| compound | symmetry | experiment | method | result |
|---|---|---|---|---|
| orthorhombic NiRaS2 | Cmcm | - | r2SCAN+rVV10 | enthalpy of formation -1.4 eV per atom |
| hexagonal NiWP2 | P63/mmc | - | r²SCAN | volume per atom 13 Å^3/atom |
| Ca4In2N | Cmmm | - | r²SCAN | volume per atom 25 Å^3/atom |
| YScGe2 | Amm2 | - | r2SCAN, from the Fermi surface | average Drude plasma frequency 3.83 eV |
| cubic Be4Li7Si3B | P-43m | - | a learned potential, on a structure that the potential relaxed and DFT didn't | MLIP-relaxed volume (no DFT relaxation) 11.34 Å^3/atom; ΔEf with both energy and relaxation from an ML potential instead of DFT 0.007 eV per atom; energy relative to competing phases from a machine-learning potential, on a geometry optimized with the potential but not with DFT 214 meV per atom |
| rhombohedral RbGeI3 | R3c | - | HSE | calculated Eg (direct) 1.82 eV; calculated Eg (with SOC) 1.71 eV |
| rooseveltite (BiAsO4) | - | volume 13.35 Å³/atom (diffraction) | r²SCAN | volume per atom 13 Å^3/atom |
| CaIrB | P213 | - | r²SCAN | magnetic moment 0.0 μ_B/atom |
| RhSbSe | P213 | - | HSE | calculated Eg (direct) 1.54 eV |
| HfTi2Os3 | P-3m1 | - | r²SCAN | enthalpy of formation -0.8 eV per atom |
| orthorhombic Cd2Ba | Imma | - | r2SCAN+rVV10 | mass density 6.47 g/cm3; signed distance to the hull of all other phases (positive above) -47 meV per atom; E_coh per atom 2.00 eV per atom; DOS at EF 0.56 per eV per atom |
| Li6GeBr8 | Fm-3m | - | r2SCAN+rVV10 | averaged effective mass of the heavier carrier type (electron or hole) 1.73 m_0; ⟨m*⟩(heavier carrier)/⟨m*⟩(lighter carrier) 3.27 |